AgGaNb2S5 [Pca21] by r²SCAN+rVV10 -> magnetic moment per atom 0.00 μB per atom
Sr5P2O2 [Cmcm] by r2SCAN -> magnetic moment per atom 0.00 μB per atom
Ba2SnMo2N4 [P1] by r2SCAN -> magnetic moment per atom 0.00 μB per atom
α-manganese orthogermanate by r2SCAN -> magnetic moment per atom 0.00 μB per atom
Sc2CrMoN4 [P1] by r2SCAN -> magnetic moment per atom 0.00 μB per atom
CuNi4O5 [C2/m] by r²SCAN+U -> magnetic moment per atom 0.00 μB per atom
AlC [P63/mmc] by r²SCAN+rVV10 -> magnetic moment per atom 0.00 μB per atom
Mg2WSe5 [P1] by r²SCAN+rVV10 -> magnetic moment per atom 0.00 μB per atom
BaAs2O6 [P4132] by r2SCAN -> magnetic moment per atom 0.00 μB per atom
WSi2O7 [C2] by r²SCAN+rVV10 -> magnetic moment per atom 0.00 μB per atom
Fr3(TeO3)At [P3] by r²SCANh -> magnetic moment per atom 0.00 μB per atom
CeClF [P42/mmc] by r²SCAN+U -> magnetic moment per atom 0.00 μB per atom
half-Heusler LiInGe by r2SCAN -> magnetic moment per atom 0.00 μB per atom
MgZnBi [P-3m1] by r²SCAN+rVV10 -> magnetic moment per atom 0.00 μB per atom
Ge2B2O7 [P-1] by r2SCAN -> magnetic moment per atom 0.00 μB per atom
MgHfZn2 [Fm-3m] by r2SCAN -> magnetic moment per atom 0.00 μB per atom
HfGeF8 [Cccm] by r²SCAN+rVV10 -> magnetic moment per atom 0.00 μB per atom
Fe2BNS2 [Pma2] by PBEsol -> magnetic moment per atom 0.00 μB per atom
Fe6BeSi [P-6m2] by r2SCAN -> magnetic moment per atom 1.79 μB per atom
DyMn3Co2 [Cmmm] by r2SCAN (remark: 4f moments left out) -> magnetic moment per atom 0.77 μB per atom
BiHg3Se4I [P63mc] by r2SCAN -> magnetic moment per atom 0.00 μB per atom
Pd5Te3 [P321] by r²SCAN+rVV10 -> magnetic moment per atom 0.00 μB per atom
PrZrCl7 [C2/m] by r²SCAN+rVV10 (remark: 4f moments left out) -> magnetic moment per atom 0.00 μB per atom
AlWO5 [P-1] by HSE06+D3 -> magnetic moment per atom 0.00 μB per atom
Cu3FeRh4O9 [Cmc21] by r²SCAN+U -> magnetic moment per atom 0.00 μB per atom
Cd4Zn9Mn2Ge3S18 [P3m1] by r2SCAN -> magnetic moment per atom 0.00 μB per atom
1T'''-molybdenum disulphide by r²SCAN+rVV10 -> magnetic moment per atom 0.00 μB per atom
V4CrRh [P42/mmc] by r2SCAN -> magnetic moment per atom 0.09 μB per atom
Fe6CoRh4Ga [P2/m] by r2SCAN -> magnetic moment per atom 1.96 μB per atom
WRe2Os2C [P-6m2] by r2SCAN -> magnetic moment per atom 0.00 μB per atom
copper oxysulfate (Cu2O(SO4)) [P43212] by r²SCAN+U -> magnetic moment per atom 0.00 μB per atom; vs experimental value: CuS0.5O2.5 (alloy, C2/m): saturation moment per atom = 0.0575 μB (along b, 1.5 K, neutron diffraction)
Na3SrCrW2ReO12 [P2/c] by r²SCAN+U -> magnetic moment per atom 0.00 μB per atom